Simulation summary

Formula & Symmetry & System & Functional & Result & measured \\
\hline
PbZrO3 & Amm2 & +1.2% biaxial strain in the (001) plane & DFT-PBE & computed minimum vertical band gap 2.914 eV & - \\
ordered VSSe$_{0.5}$Te$_{0.5}$ & #156 & fixed Sn$_{2}$S$_{2}$SeTe cell & DFT (LDA) & density of electronic states g(E) within roughly 0.2 eV on either side of the Fermi level 1.188 states/eV per atom; electron spin polarization in an energy window around E$_{F}$ 82.05 %; highest spin moment of any atom 1.407 Bohr magnetons & - \\
β-indium(II) selenide & #194 & - & LDA (VWN) & computed band gap 0.2 eV & band gap = 1.34 eV (as the energy of the lowest free exciton, at 17 K, by optical absorption, on a single crystal) \\
monoclinic HfO2 & P21/c & -2.25% biaxial strain in the (001) plane & vdW-DF-cx & electron band mass 1.35 m_e & - \\